Simulation summary

formula  space group  case  functional  remark  mean atomic volume [Å3/atom]  experimental value
rutile germanium dioxide  P4_2/mnm  -  MACE-MPA-0 (machine-learned potential)  -  10  volume 9.22 Å³/atom (diffraction)
PtVSi  P6_3/mmc  -1.5% isotropic strain within the (0001) plane  DFT-PBEsol  -  13  -
NbTiS4  Pmn2_1  -  MACE-MPA-0 (machine-learned potential)  doubtful: it relaxed to a cell whose proportions differ from the given one's by over 8%  20  -
Cu2PbSnS5  P3m1  at 1 GPa  DFT (LDA)  -  18  -
TaNbP2  Pmm2  -2% uniaxial strain along [010]  DFT-PBEsol  -  15  -
Zn5S3SeTe  Imm2  -0.5% biaxial strain in the (001) plane  WC  -  21  -
lanthanum tantalate  P-4m2  -  DFT (r2SCAN)  -  13  LaTaO4 (Cmc21): volume 13.61 Å³/atom (diffraction)
Hf2RuNiSi2  R-3m  at 3 GPa  PET-OMat-S (machine-learned potential)  -  17  -
Zn5HgS3Te3  P3m1  -  DFT (r2SCAN)  -  25  -
ordered W0.5Mo0.5Se0.25Te1.75  Pm  -  r2SCAN+rVV10  -  26  -
ordered Sn0.5Ge0.25Si0.25  Pm  -  DFT-PBEsol  -  28  -
Mo3CrN4  P-3m1  -  MACE-MPA-0 (machine-learned potential)  -  10  -